{"formula": "AuCu3-type YPt₃", "xc": "LAK", "volume [Å³/atom]": 18, "experiment": "volume = 16.93 Å³/atom (diffraction)"}